Simulation summary

Formula, Symmetry, System, Method, Remark, Result, experiment
IrCa2O4, #55, -, r²SCAN, -, E_form -2.26 eV per atom, -
CrF2, R-3, -, r2SCAN+U+rVV10, -, theoretical band gap 2.76 eV, -
Ta2Hf2La2N5, #166, -, r²SCAN, -, atomic volume 14.0 A^3/atom, -
KCd4P3, R-3m, -, r²SCAN, -, E_form -0.31 eV per atom, -
yttrium oxyfluoride, #29, -, HSE, -, theoretical minimum direct energy gap 6.86 eV; D_calc 4.98 g/cm3, YOF (R-3m): band gap 7.2 eV (powder); YOF (phase not stated): density 5.18 g/cm³
alpha-barium pentafluoroaluminate, -, "gap: HSE06, wavelength: 589, thickness: 500", "r2SCAN with independent particles and HSE06's gap, at long wavelengths", -, index of refraction n(λ → ∞) at the independent-particle level 1.47; static birefringence Δn (IPA) 0.009, -
In4AgIr, #140, -, r²SCAN, -, D_calc 9.91 g/cm3; energy relative to competing phases 51 meV/atom; cohesive energy of the solid 3.41 eV per atom; DOS at the Fermi level 0.49 per eV per atom, -
lanthanum cobalt manganite, #51, -, r²SCAN, -, highest magnetic moment on any atom 2.82 Bohr magnetons; saturation magnetization 0.60 T; abs(P(EF)) 98 %, "La2CoMnO6 (P21/c): saturation moment per atom 0.568 μB (powder, 5 K, vibrating-sample magnetometry at 5 T)"
SnAgTe2, #59, -, r²SCAN, -, E_form -0.18 eV per atom, -
FeNi2LiO4, #65, -, r2SCAN+U, -, atomic volume 9.1 A^3/atom, -
Mg2AlO2(BO3), P2/m, -, HSE, -, theoretical band gap 7.21 eV, -
TaLiAs2, #122, -, r2SCAN+rVV10, -, theoretical band gap 0.68 eV, -
W2HI2Br3, #40, -, r2SCAN+U+rVV10, -, D_calc 5.55 g/cm3, -
S4N2F4, #2, -, r2SCAN+D4, -, net spin moment 0.00 μ_B/atom, -
Fe4Cs3F12, #8, -, r2SCAN+rVV10, -, net spin moment 0.47 μ_B/atom, -
RbFeF3, P4/mmm, -, r2SCAN+rVV10, -, D_calc 4.62 g/cm3; energy relative to competing phases 8 meV/atom; cohesive energy of the solid 4.40 eV per atom, -
VZrP, #62, -, GGA-PBE, -, E_form -1.14 eV per atom, -
rh-indium(III) oxide, -, -, DD-r2SCANH with spin-orbit coupling, -, DD-r2SCANH minimum direct gap minus fundamental gap 0.00 eV, -
ScAsS, #129, -, GGA-PBE, -, E_form -1.34 eV per atom, -
neptunium diselenide, #63, -, r²SCAN, -, highest magnetic moment on any atom 3.58 Bohr magnetons; abs(P(EF)) 89 %, -
MgSb2Br2, #166, -, r2SCAN+rVV10, -, D_calc 4.52 g/cm3; energy relative to competing phases 58 meV/atom; cohesive energy of the solid 3.04 eV per atom, -
CoCs2SiO4, #82, -, GGA-PBE, -, net spin moment 0.00 μ_B/atom, -
Rb2NiMn2O6, C2/m, -, HSE, -, Heyd–Scuseria–Ernzerhof (HSE06) energy gap Eg 3.01 eV, -
orthorhombic AgCsCl2, -, -, GGA-PBEsol, -, net spin moment 0.00 μ_B/atom, -
Ti2KCl6, #162, -, rev-vdW-DF2, the magnetic order is undecided, highest magnetic moment on any atom 1.10 Bohr magnetons; saturation magnetization 0.15 T; energy gain of the FM state over the most stable alternative spin configuration 0.0 meV per magnetic atom, -
IrSbTe, #29, -, GGA-PBE, -, theoretical minimum direct energy gap 0.85 eV, -
Fe2SiN3, Cmc21, -, r²SCAN, -, E_form -0.52 eV per atom, -
Ru3Mn3BAs2, #174, -, r²SCAN, -, E_form -0.29 eV per atom, -
ZrTl2F6, #225, -, r2SCAN+rVV10, -, E_form -3.09 eV per atom, -
PbB6O10, #5, -, r²SCAN, -, theoretical minimum direct energy gap 4.71 eV; theoretical Eg^SOC 3.70 eV, -
TlCa2Sr, #82, -, r2SCAN+rVV10, -, E_form -0.31 eV per atom, -
RbPt4P, P-1, -, r²SCAN, -, D_calc 9.20 g/cm3; energy relative to competing phases 21 meV/atom; cohesive energy of the solid 4.79 eV per atom; DOS at the Fermi level 0.29 per eV per atom, -